DFT results

According to PBE+U, CuCoV₂O₇ (space group C2) has a magnetic moment of 0.00 μB per atom.
According to r²SCAN, Sr₂CuWO₆ (space group Fm3̄m) has a density of states within about 0.2 eV of the Fermi level of 0.200 states/eV per atom, a spin polarisation near the Fermi level of -100 % and a largest spin moment on one atom of 0.676 μB. Experimentally, Sr2CuWO6 (I4/m) has an ordered moment of 0.57 μB (for Cu, at 3 K, by neutron diffraction, on a powder).
At the PBEsol level, In₂O₃ (space group C2/m) (+2% (100) biaxial strain) shows a volume of 13.5 Å³ per atom. As measured, unstrained In2O3 (R-3c) has a volume of 12.61 Å³/atom (diffraction).
According to LDA, Cd5S2Se2Te (space group I-4m2) (-0.75% biaxial strain in the (100) plane) has a computed band gap of 0.24 eV.
According to PBE+U, EuFe₆Co₆B₆ (space group R3̄m) has a volume of 10.3 Å³ per atom.
According to RPBE, rock-salt MgS (space group Fm-3m) (-1.5% uniaxial strain along [001]) has an energy relative to the unstrained cell of 1.640 meV/atom and a uniaxial stress, positive in tension of -1.809 GPa.
At the AM05 level, MgSc₂C₂ (space group P6̄m2) (+1% (0001) biaxial strain) shows an energy relative to the unstrained cell of 2.190 meV/atom and a mean in-plane stress, positive in tension of 2.351 GPa.
According to PBEsol+D3(BJ), H₂ZnSO₅ (space group P1̄) (-2.4% (100) biaxial strain) has a volume of 9.0 Å³ per atom. Experiment gives unstrained H2ZnSO5 (C2/c) a volume of 9.83 Å³/atom (diffraction).
At the LDA+U level, Pb2FeBiO6 (space group Fm-3m) (remark: not the ground state) shows a largest spin moment on one atom of 3.229 μB.
According to PBE, ZrPbSi2Ge4 (space group Pm) has a mean distance from the Zr site to its 4 nearest neighbours of 2.720 Å.
At the PET-OMat-S (machine-learned potential) level, SnPb2SeTe2 (space group P-3m1) shows a volume of 32.8 Å³ per atom.
According to r²SCAN, InPbS₂ (space group P4/mmm) has a volume of 24.7 Å³ per atom.